A two-dimensional crystal of hafnium diselenide (uniaxial strain of +0.8% in the sheet plane, transverse to the shortest primitive vector) was studied in HSE06@PBE, where its calculated direct band gap equals 2.303 eV.
Li2ZnSnSe4 in I-4 (+2% biaxial strain in the (001) plane, other dimensions held) was studied in HSE06, where its calculated direct band gap equals 2.360 eV. In the lab, unstrained Li2ZnSnSe4 (Pc) shows a band gap of 2.0 eV (powder, diffuse reflectance).
GeSi2 in Imm2 was studied in GW (G₀W₀@PBE), where its calculated direct band gap equals 1.555 eV.
Within PBEsol, trigonal gallium phosphate in P3<sub>1</sub>21 (at 15 gigapascals) is found to have a calculated direct band gap of 5.041 eV.
Within vdW-DF2, InSc3O6 in Cm is found to have a calculated direct band gap of 3.066 eV.
CsNbF6 in R-3 (-1.5% uniaxial strain along [0001], other dimensions held) was studied in PBEsol, where its calculated direct band gap equals 5.689 eV.
Within HSE06@PBE, a two-dimensional crystal of Si<sub>3</sub>C<sub>5</sub> (biaxially strained in plane by -1.6%) is found to have a calculated direct band gap of 1.877 eV.
orthorhombic Mg<sub>2</sub>Cd<sub>2</sub>SeTe<sub>3</sub> in Amm2 (+2% strain applied along the [001] axis) was studied in HSE06, where its calculated direct band gap equals 1.897 eV.
BaHfSi3O9 in No. 188 ((0001) biaxial strain, ε = +1.6%) was studied in PBEsol, where its calculated direct band gap equals 4.748 eV.
Within HSE06@PBE, rhombohedral Li<sub>2</sub>GeTeO<sub>6</sub> in R3 (-1.5% equibiaxial strain in (11-20)) is found to have a calculated direct band gap of 3.463 eV. As measured, unstrained Li2GeTeO6 (R3) has a band gap of 4.65 eV (powder, diffuse reflectance).
Within LDA, hexagonal PbSnSSe in P-6m2 (at 2 gigapascals) (remark: doubtful: the gap is so narrow that the bands may be crossed or inverted) is found to have a calculated direct band gap of 0.643 eV.
Within HSE06@PBE, trigonal GaAlAs<sub>2</sub> in P3m1 is found to have a calculated direct band gap of 1.601 eV.
monoclinic TaNbO<sub>5</sub> in P2/m (under +3.38% shear between [010] and [100]) was studied in GLLB-SC, where its calculated direct band gap equals 4.487 eV.
Within HSE06@PBE, trigonal Sn<sub>3</sub>BrI<sub>5</sub> in P3m1 is found to have a calculated direct band gap of 2.191 eV.
rhombohedral Al<sub>3</sub>GaO<sub>6</sub> in R3 (+2% equibiaxial strain in (0001)) was studied in HSE06@PBE, where its calculated direct band gap equals 6.124 eV. Experimentally, Al3GaO6 (alloy, R-3c) has a band gap of 7.88 eV (film, XPS energy-loss onset).
MgZn2S2Se in P3m1 (at 3 GPa) was studied in PBEsol, where its calculated direct band gap equals 1.743 eV.